compound	symmetry	system	functional	remark	result	experiment
BiSb3Se2Te4	-	atomically thin sheet, biaxial in-plane strain ε = +0.5%	HSE06@PBE	-	calculated min. direct gap 1.327 eV	-
Sb2SeTe2	R3m	-	PBE+D3(BJ)	-	cell length a 4.194 Å; unit-cell parameter c 29.09 Å; density 6.494 g/cm3; mean distance to the closest neighbouring atom 2.954 Å; shortest bond length from Te to its first coordination sphere 2.984 Å; longest Te–neighbour distance in the first coordination sphere 3.173 Å	-
NbWS2Se2	-	sheet, +0.75% biaxial strain in its plane	r2SCAN+rVV10	doubtful	work function φ 5.94 eV	-
cubic perovskite KCdF3	-	under an applied pressure of 3 GPa	PBEsol	-	cell volume per atom 16.1 Å^3/atom	KCdF3 (Pnma) at ambient pressure: volume 16.13 Å³/atom (diffraction)
Zr3Se5S	-	atomically thin sheet	PBEsol	-	effective mass of electrons 0.38 m_0	-
Cs4MnCo3F12	C2/m	-	r²SCAN	-	magnetic moment 0.20 μ_B/atom	-
Sn2SiS4	P2_1/c	+4.5% uniaxial deformation along [010], cell otherwise fixed	LDA	-	hole conductivity effective mass (directional harmonic mean) 1.969 m_0	-
TaNbSb2O10	Pm	-	PBE0@PBE	-	calculated min. direct gap 4.544 eV	-
MgO	P42/mnm	on the lattice of ZnO	PBEsol	without LO-TO splitting	top zone-centre optical mode 613 cm⁻¹	unstrained MgO (rocksalt, Fm-3m): highest zone-centre phonon 396.5 cm⁻¹ (single crystal, 295 K, infrared reflectance)
Ge3Si3N8	Cc	+2% biaxial strain in the (010) plane	r2SCAN+D3(BJ)-ATM	-	calculated min. direct gap 3.489 eV	-
WSTe	R3m	-	PBE	-	calculated energy gap 0.52 eV	-
LiMgCl2	P4/mmm	under an applied pressure of 10 GPa	PBEsol	-	density of electronic states g(E) within roughly 0.2 eV on either side of the Fermi level 0.428 states/eV per atom; Fermi velocity averaged over the Fermi surface 4.243 10⁵ m/s; single-crystal elastic constant C11 156.6 GPa; single-crystal elastic constant C12 49.19 GPa; single-crystal elastic constant C13 9.58 GPa; single-crystal elastic constant C33 136.9 GPa	-
BaMgSi	P4/nmm	-	WC	-	calculated energy gap 0.00 eV	-
Ba2ZrTiO6	Fm-3m	-	PBE	without LO-TO splitting	top zone-centre optical mode 749 cm⁻¹	-
RuCo2NiSi4	R-3m	-	PBEsol	doubtful: it includes the strain energy of another functional's geometry	formation energy per atom -0.52 eV atom⁻¹	-
GeBiSbTe4	R3m	-	r2SCAN+rVV10	doubtful: it includes the strain energy of another functional's geometry	formation energy per atom -0.15 eV atom⁻¹	-
Al4P2AsSb	Pmm2	-3% (010) biaxial strain	LDA	-	E_strained − E_unstrained 20.37 meV atom⁻¹; average in-plane stress (tensile positive) -4.862 GPa	-
ZrAl2	Fddd	-	PBE	-	density 4.229 g/cm3; mean distance to the closest neighbouring atom 2.705 Å; cell length a 5.583 Å; b lattice parameter 8.326 Å; unit-cell parameter c 9.812 Å; mean Al-site bond distance (CN = 10) 2.962 Å	ZrAl2 (P63/mmc): density 4.561 g/cm³ (X-ray density)
MgS	F-43m	+0.75% uniaxial strain along [111]	SevenNet-0+D3(BJ) (machine-learned potential)	without LO-TO splitting	top zone-centre optical mode 309 cm⁻¹	unstrained MgS (Fm-3m): highest zone-centre phonon 240 cm⁻¹ (infrared spectroscopy)
InGaPAs	Pmm2	-	GW (G₀W₀@PBE)	-	calculated min. direct gap 0.974 eV	-
MnCoPtPd	Pmmm	-	PBE	-	density of electronic states g(E) within roughly 0.2 eV on either side of the Fermi level 1.135 states/eV per atom; Fermi velocity averaged over the Fermi surface 2.726 10⁵ m/s; spin polarisation near the Fermi level -17.38 %; maximum spin magnetic moment on a single atom 3.264 μB	-
TaNbO4	Cmmm	at 5 GPa	PBEsol	-	cell volume per atom 11.5 Å^3/atom	-
VPt2Se4Te2	P-3m1	-2% biaxial strain in the (0001) plane	PBE+D3(BJ)	-	cell volume per atom 21.5 Å^3/atom	-
Zr6NbN7	R-3m	-0.5% (0001) biaxial strain	PBEsol	-	density of electronic states g(E) within roughly 0.4 eV on either side of the Fermi level 0.332 states/eV per atom; E_strained − E_unstrained 0.809 meV atom⁻¹; average in-plane stress (tensile positive) -2.280 GPa	-